Simulation summary

PBE+D3(BJ) gives Ga5PAsSb3 [R3m] an E_f of -0.16 eV per atom. LDA predicts that CrCo2Al [Fm-3m] (+2.4% biaxial strain in the (001) plane) has a total magnetic moment per atom of 0.75 μB/atom. As measured, unstrained CrCo2Al (Fm-3m) has a saturation moment per atom of 0.388 μB (at 4.2 or 5 K). SevenNet-0 (machine-learned potential) predicts that TiCoSi [P-62m] (biaxial ε∥ = -0.5%, (0001) plane) has a total energy per atom referenced to zero strain of 0.384 meV atom⁻¹ and a mean in-plane stress σ∥ (positive = tensile) of -0.966 GPa. PBEsol predicts that Ta6AgAl [Pm-3] (biaxial ε∥ = +0.75%, (001) plane) has a N(E) within ~0.2 eV of EF of 1.372 states/eV per atom. TPSS gives Ba2ZrPbO6 [Fm-3m] a volume per atom of 15.5 Å^3/atom. PBEsol predicts that In2NP [P-4m2] has a G_Hill of 35.76 GPa, a polycrystalline Young's modulus (Hill) of 94.90 GPa, an elastic stiffness c11 of 153.2 GPa, an elastic stiffness c12 of 49.30 GPa, an elastic stiffness c13 of 74.77 GPa and an elastic stiffness c33 of 118.4 GPa. GW (G₀W₀@PBE) gives Ga3P2As [P3m1] a computed direct gap Eg,dir of 1.806 eV. PBE predicts that B2 NiAl has a N(E) within ~0.2 eV of EF of 0.428 states/eV per atom, a ⟨vF⟩ of 7.206 10⁵ m/s, a G_Hill of 69.31 GPa, a polycrystalline Young's modulus (Hill) of 181.3 GPa, an elastic stiffness c11 of 198.7 GPa and an elastic stiffness c12 of 136.6 GPa. As measured, it has a shear modulus of 71.5 GPa (B2, 298 K), a Young's modulus of 184 GPa (293 K), a C11 of 211.5 GPa (single crystal) and a C12 of 143 GPa (B2, single crystal, 298 K). optB88-vdW gives SrBa2F6 [P-3m1] (under +3.38% shear between [0001] and [11-20]) a computed band gap of 6.63 eV. PBEsol predicts that HfIr3Rh3As4 [Amm2] (biaxial ε∥ = +2%, (100) plane) has a N(E) within ~0.4 eV of EF of 0.509 states/eV per atom. LDA predicts that Mn6MgInC2 [Fm-3m] (alternating spin-up and spin-down (111) planes) has a N(E) within ~0.2 eV of EF of 0.987 states/eV per atom, a spin polarization around the Fermi energy of 2.89 % and a maximum site-projected spin moment of 2.074 μB. PBE predicts that BaCd2P2 [P-3m1] (on the lattice of BaCd2As2) has a bulk elastic modulus of 34 GPa.